Simulation summary

wurtzite ZnS (uniaxial strain ε = +2.4% along [112̄0]) was studied in WC, where its computed band gap equals 2.0 eV. As measured, unstrained ZnS (2H, P63mc) has a band gap of 3.91 eV (2 K, gap at Gamma).

Within DFT-PBEsol, tetragonal ZnCN₂ (#122) (uniaxial strain ε = -0.5% along [110]) is found to have a computed band gap of 3.5 eV. Experimentally, unstrained ZnCN2 (I-42d) has a band gap of 4.32 eV (indirect gap).

rhombohedral ordered In₀.₇₅Ga₀.₂₅P₀.₇₅Sb₀.₂₅ (#160) (uniaxial strain ε = -1.5% along [11̄00]) was studied in hybrid DFT (HSE06), where its computed band gap equals 0.7 eV.

orthorhombic ordered Mg₀.₅Zn₀.₅S₀.₅Se₀.₅ (#25) was studied in GW (G₀W₀@HSE06), where its computed band gap equals 3.9 eV.

Within hybrid DFT (HSE06), cubic MgSn₃ (#221) is found to have a computed band gap of 0.0 eV.

monoclinic YGaSe₂ (#6) (at the lattice parameters of LaGaSe₂) was studied in HISS, where its computed band gap equals 1.2 eV.

Within LDA+SOC, trigonal Th₂As₂Se (#164) is found to have a computed band gap of 0.0 eV.

Within DFT (LDA), trigonal YZrPd₂Sb₂ (#164) is found to have a computed band gap of 0.0 eV.

tetragonal RuPd₂Al₃ (#123) was studied in HISS, where its computed band gap equals 0.0 eV.

tetragonal B₂AsSb (#115) was studied in CAM-B3LYP, where its computed band gap equals 4.2 eV.

Within B3PW91, GaAlNP (P3m1) is found to have a computed band gap of 0.4 eV.

Within WC, tetragonal Rb₂NbF₄ (#139) (at the lattice parameters of Cs₂NbF₄) is found to have a computed band gap of 0.0 eV.

Within hybrid DFT (HSE06), orthorhombic ordered Hf₀.₅Zr₀.₅O₂ (#31) (+3% [100] uniaxial strain, lateral dimensions fixed) is found to have a computed band gap of 4.9 eV.

hexagonal CdS ((0001) plane strained biaxially by +4.5%, remaining dimensions unchanged) was studied in DFT (r2SCAN), where its computed band gap equals 1.4 eV. Experiment gives unstrained CdS (P63mc) a band gap of 2.4 eV (bulk).

Within HISS+SOC, hexagonal Cu₂SnSb (#187) is found to have a computed band gap of 0.0 eV.

Within r2SCANh, cubic pyrochlore Ca₂Ta₂O₇ (under 7.5 GPa pressure) is found to have a computed band gap of 3.6 eV.